Computed values

compound, symmetry, functional, mean atomic volume [A^3/atom], expt.
BaSrTa2N2O4, I-42m, GGA-PBEsol, 13, -
Zn2SO, "P4/mmm, tetragonal", PET-OMAD-S (machine-learned potential), 13, -
ordered Sb2S0.5Te2.5, "P-1, triclinic", PBE+D3(BJ), 30, -
ordered CsCdI2.5Br0.5, "I4/mmm, tetragonal", r2SCAN meta-GGA, 41, -
ZrHfSe4, I-4m2, GGA-PBEsol, 25, -
BaSrCoMnO5, "Pmmm, orthorhombic", GGA-PBE, 13, -
RbNaTiO3, "C2/c, monoclinic", GGA-PBEsol, 15, -
scandium orthotantalate, "I-4m2, tetragonal", SevenNet-l3i5+D3(BJ) (machine-learned potential), 13, -
TaWN2, Imm2, r2SCAN meta-GGA, 10, -
CaSn, "Cmcm, orthorhombic", PET-MAD-S 1.6 (machine-learned potential), 30, -
ScInGa2O6, "Cm, monoclinic", GGA-PBE, 13, -
hafnium(III) nitride, "P63/mmc, hexagonal", PET-OMAD-S (machine-learned potential), 11, HfN (Fm-3m): volume = 11.53 Å³/atom (diffraction)
Mn2SeSO8, "Amm2, orthorhombic", GGA-PBE, 13, -
SnSi2C3, P3m1, DFT-LDA, 12, -
Sr2HfSnO6, I4/m, MACE-MPA-0 (machine-learned potential), 14, -
ordered Mg0.5Zn0.5Si0.5Ge0.5O3, "R3, rhombohedral", rigid-ion Morse (force field), 9, -
ordered In0.5Al0.25Ga0.25N, "Pm, monoclinic", PBEsol+D3, 13, -
RuIr3Si8, "Cmmm, orthorhombic", PET-OMAD-S (machine-learned potential), 15, -
PbScAlSnO6, "R3, rhombohedral", SevenNet-0 (machine-learned potential), 12, -
ditantalum pentoxide, "Pmmn, orthorhombic", SevenNet-0 (machine-learned potential), 14, Ta2O5 (Pmmm): volume = 12.73 Å³/atom (diffraction)
dilithium cyanamide, "I4/mmm, tetragonal", PET-OMat-S (machine-learned potential), 12, volume = 11.78 Å³/atom (diffraction)
ordered Mg0.5Cd0.5O, "P4/mmm, tetragonal", PET-MAD-S 1.6 (machine-learned potential), 12, -
ordered GaTe0.5Se0.5, "Cm, monoclinic", PBE+D3(BJ), 27, -
zinc-blende Si0.5Ge0.5, -, GGA-PBEsol, 21, -
zinc-blende cadmium(II) telluride, -, SevenNet-0 (machine-learned potential), 36, volume = 34.01 Å³/atom (diffraction)
Mn3ZnF8, P2/m, DFT-LDA, 12, -
Zr2TiN3, "Immm, orthorhombic", GGA-PBEsol, 11, -
GaAlNAs, P3m1, GGA-PBEsol, 16, -
GeI2, R-3m, DFT-LDA, 34, GeI2 (P-6m2): volume = 32.94 Å³/atom (diffraction)
α-sodium vanadium trioxide, -, GGA-PBEsol, 14, NaVO3 (Cc): volume = 13.74 Å³/atom (diffraction)
ordered Si0.75Ge0.25O2, "C2, monoclinic", rigid-ion Morse (force field), 14, -
ordered Si0.375Ge0.625, "P-43m, cubic", PET-MAD-S 1.6 (machine-learned potential), 22, -